{"compound": "rhombohedral Co-Sn compound Co3Sn4", "space_group": "R-3m, No. 166", "method": "DFT (PBEsol)", "remark": "without LO-TO splitting", "top zone-centre optical mode [cm-1]": 192}
{"compound": "triclinic C14H14Br2N2OZn", "space_group": "P-1, No. 2", "method": "GW (G0W0@PBEsol)", "calculated lowest direct band-gap energy E_dir [eV]": 3.848}
{"compound": "BaPbZn2O2S2", "space_group": "P3m1", "method": "rev-vdW-DF2", "remark": "without LO-TO splitting", "top zone-centre optical mode [cm-1]": 563}
{"compound": "MgTe", "space_group": "P42/mnm", "system": "+1% uniaxial strain along [100], other dimensions held", "method": "hybrid DFT (HSE06)", "calculated lowest direct band-gap energy E_dir [eV]": 3.248, "median optical excitation energy [eV]": 6.023, "E_strain [meV/atom]": 0.370, "longitudinal stress in uniaxial tension (+) or compression (−) [GPa]": 0.372, "experimental value": "unstrained MgTe (F-43m): band gap 3.5 eV (quoted in the Experimental column of Table 1)"}
{"compound": "monoclinic ethanenitrile", "space_group": "P2_1/c, No. 14", "system": "at 6 GPa", "method": "DFT-LDA", "lowest zone-center optical phonon frequency (negative if imaginary) [cm-1]": 117.4}
{"compound": "MnCoP", "space_group": "P-62m", "method": "hybrid DFT (HSE06)", "calculated energy gap [eV]": 0.00}
{"compound": "rhombohedral silver gallium disulfide", "space_group": "R-3m, No. 166", "method": "DFT (PBEsol)", "direction-averaged hole mass mh (harmonic mean) [m0]": 0.557}
{"compound": "orthorhombic uranium rhodium germanide (URh2Ge2)", "space_group": "Fmmm, No. 69", "method": "DFT (PBEsol)", "average DOS within approximately ±0.4 eV of the Fermi level [states/eV per atom]": 1.656, "largest local magnetic moment (spin contribution) [μB]": 1.990}
{"compound": "FeNb2S6", "space_group": "Cc", "method": "PET-OMat-S (machine-learned potential)", "remark": "doubtful: it includes the strain energy of another functional's geometry", "energy per atom referenced to the Cm-ordered phase with 67% unlike pairs [meV/atom]": 8.560}
{"compound": "thortveitite-type Mg2As2O7", "space_group": "C2/m", "method": "DFT (r2SCAN)", "absorption edge at α = 10 μm⁻¹ [eV]": 5.465, "reflectivity at 589 nm [%]": 7.743, "refractive index n (λ = 589 nm)": 1.771, "k (589 nm)": 0.000, "refractive index n (λ = 193 nm)": 1.985, "k (193 nm)": 0.413}
{"compound": "tetragonal Ir-Pt-Cu compound Ir2PtCu", "space_group": "P4/mmm, No. 123", "method": "hybrid DFT (HSE06)", "average DOS within approximately ±0.2 eV of the Fermi level [states/eV per atom]": 0.672, "avg. Fermi velocity vF [10⁵ m/s]": 5.279, "shear modulus (VRH average) [GPa]": 116.7, "Young's modulus E in the Hill approximation [GPa]": 306.7, "C11 [GPa]": 441.9, "C12 [GPa]": 189.4}
{"compound": "tetragonal hafnium titanium germanide (HfTiGe)", "space_group": "P4/nmm, No. 129", "system": "+1% biaxial strain in the (110) plane", "method": "DFT (r2SCAN)", "average DOS within approximately ±0.2 eV of the Fermi level [states/eV per atom]": 0.762, "E_strain [meV/atom]": 3.259, "average in-plane stress (σxx + σyy)/2 (tensile > 0) [GPa]": 3.062}
{"compound": "orthorhombic PdCuAsSeS", "space_group": "Cmc2_1, No. 36", "method": "SevenNet-0 (machine-learned potential)", "average volume per atom [A^3/atom]": 19.2}
{"compound": "orthorhombic Ru-Ni-Cu compound RuNi3Cu4", "space_group": "Cmm2, No. 35", "method": "MACE-MPA-0 (machine-learned potential)", "lowest zone-center optical phonon frequency (negative if imaginary) [cm-1]": 100.3}
{"compound": "monoclinic NaGaCl3Br", "space_group": "Cm, No. 8", "system": "Cm order with 50% unlike pairs", "method": "MACE-MPA-0 (machine-learned potential)", "average volume per atom [A^3/atom]": 34.0}
{"compound": "orthorhombic titanium tantalum cobalt silicide (Ti3TaCo4Si4)", "space_group": "Pmm2, No. 25", "system": "on the lattice of Ti3TaCo4Al4", "method": "HISS", "net magnetization [μB per atom]": 0.56}